Simulation summary

formula  space group  system  functional  remark  result  experiment
TiPt2Al  P4/mmm  -  r²SCAN  without LO-TO splitting  highest-frequency Γ mode without LO–TO splitting 341 cm^-1  -
CuAl3P2Se2  P-4m2  -  HSE  -  bulk modulus B 78 GPa  -
Hg2 Se1 Te2 Zn1  P3m1  at 4 gigapascals  MACE-MPA-0 (machine-learned potential)  -  cell volume per atom 29.9 A^3/atom  -
Co1 Fe1 Sc1  Imma  -  GGA-PBEsol  -  cell volume per atom 13.2 A^3/atom  -
Mg6 Se1 Te5  C2/m  -  HSE  -  bulk modulus B 53 GPa  -
wolframite-type GaTaO4  P2/c  -  r²SCAN  -  cell volume per atom 10.6 A^3/atom  -
ordered K₂Na₀.₅Li₀.₅BP₂  Cm  -  GGA-PBEsol  -  effective mass of electrons 0.92 m0  -
C₆H₁₀N₂₂O₄  P-1  -  HSE06+D3(BJ)  without LO-TO splitting  highest-frequency Γ mode without LO–TO splitting 3638 cm^-1  highest zone-centre phonon = 3417 cm⁻¹ (infrared)
beta1-Cu₃Al  -  -  r²SCAN  -  lattice parameter a 5.785 Å; calculated density 7.466 g cm⁻³; avg. NN distance rNN 2.505 Å; shortest center-to-vertex distance in the Cu coordination polyhedron 2.505 Å; longest Cu–neighbour distance in the first coordination sphere 2.505 Å  a = 5.84 Å (β1, unstable phase, about 300 C)
ordered Cd₂Sn₀.₅Si₀.₅O₄  P2/m  -  LAK  -  directionally averaged hole effective mass (harmonic mean) 5.875 m0  -
N1 V6  P-31m  -  GGA-PBEsol  -  ΔEf -0.33 eV per atom  -
F2 In1 Tl1  Amm2  -  TASK  -  effective mass of electrons 0.53 m0  -